Calculated properties

r²SCAN gives the Pd-Pt-Ga compound Pd₄Pt₃Ga (#12) a bare Drude plasma energy of 4.82 eV, a lowest bare plasma energy over all polarisations of 3.87 eV, a lowest plasmon excitation energy of 23.40 eV, a quasi-static Q_LSPR (−ε_1/ε_2) at 633 nm of 0.63, a solar-weighted absorptance of an optically thick sample of 29 % and a luminous transmittance of a 10 nm thick film of 22 %.
r²SCAN predicts that the In-Ga compound In₂Ga (#140) has a plasma energy ħω_p of 8.55 eV, a root-mean-square Fermi velocity of 13.1 ×10⁵ m/s, a figure of merit ρ_0λ of 9.11 ×10⁻¹⁶ Ω m², a lowest plasma frequency ω_p of 8.44 eV, a maximum plasma energy ħω_p of 8.75 eV and a resistivity scaling figure of merit ρλ for the best axis of 8.75 ×10⁻¹⁶ Ω m².
r²SCAN gives CrGeS₃ (#11) a Néel temperature of 447 K, a T_MF of 674 K, a Curie-Weiss temperature θ_CW of 28 K, a magnon bandwidth of 165 meV, a maximum magnon velocity of 56 km/s and a smallest spin wave velocity of 10 km/s.
r²SCAN gives AgGa6Al5 (C2/m) a heat of formation of 0.11 eV atom⁻¹.
r²SCAN predicts that the Sc-Co-Ir compound Sc₆Co₅Ir (#65) has a heat of formation of -0.45 eV atom⁻¹.
r²SCAN gives fluorite-type copper dialuminide (#225) a nearest-neighbour bond length d(Cu–Al) of 2.48 Å.
r²SCAN gives the Sr-Au-Zn compound Sr₂Au₂Zn (#12) a heat of formation of -0.68 eV atom⁻¹.
r²SCAN predicts that the Hf-V-Rh compound Hf₆VRh₅ (#59) has a magnetization M of 0.22 μ_B/atom.
r²SCAN predicts that Sr2Rh3Ge5 (Ibam) has a volume-specific absorption cross-section σ_abs/V of a small sphere in H₂O (400–700 nm) of 20 μm²/μm³ and a volume-specific absorption cross-section σ_abs/V of a small sphere in H₂O (700–1350 nm) of 6.6 μm²/μm³.
r²SCAN gives Ga₄SnO₈ (gallium tin oxide) (#12) a Bader volume averaged over Ga sites of 7.9 Å3, a Bader volume averaged over Sn sites of 9.7 Å3 and a Bader volume averaged over O sites of 13.5 Å3.
r²SCAN predicts that BaGeF6 (Fm-3m) has a band-gap shift per unit pressure of 94.4 meV/GPa, a computed hydrostatic deformation potential of the gap (dE_g/dlnV) of -4.34 eV, a computed rate of change of the minimum vertical gap with the natural logarithm of volume of -4.34 eV and a bulk modulus of 46.0 GPa.
r2SCAN+rVV10 gives CoCs₂At₄ (#11) a 5p orbital population per Cs atom (occupied states) of 6.0, a band center ε_5p − E_VBM of occupied Cs states of -7.99 eV, a 3d orbital population per Co atom (occupied states) of 7.5, a band center ε_3d − E_VBM of occupied Co states of -2.21 eV, a 6p orbital population per At atom (occupied states) of 5.5 and a band center ε_6p − E_VBM of occupied At states of -1.47 eV.
r²SCAN predicts that Y2Ni2Sb (P4/mbm) has a spectral extent of optical hyperbolicity of 0.00 eV and a mean imaginary dielectric constant ε₂ due to interband transitions at wavelengths of 800 to 2500 nm of 33.
r2SCAN+U predicts that pyroxene LiGe₂VO₆ has a Néel temperature of 19 K, a T_MF of 46 K, a Curie-Weiss temperature θ_CW of -43 K, a magnon bandwidth of 12 meV, a maximum magnon velocity of 4.5 km/s and a smallest spin wave velocity of 2.5 km/s. As measured, it has a Néel temperature of 24.4 K (by nuclear magnetic resonance, on a single crystal).
r²SCAN predicts that the Mn-Cr-Ga compound Mn₂CrGa (#123) has a spectral extent of optical hyperbolicity of 0.00 eV and a mean imaginary dielectric constant ε₂ due to interband transitions at wavelengths of 800 to 2500 nm of 31.
r²SCAN predicts that Ti₄NbN₅ (titanium niobium nitride) (#12) has a mean atomic volume of 9.7 Å3/atom.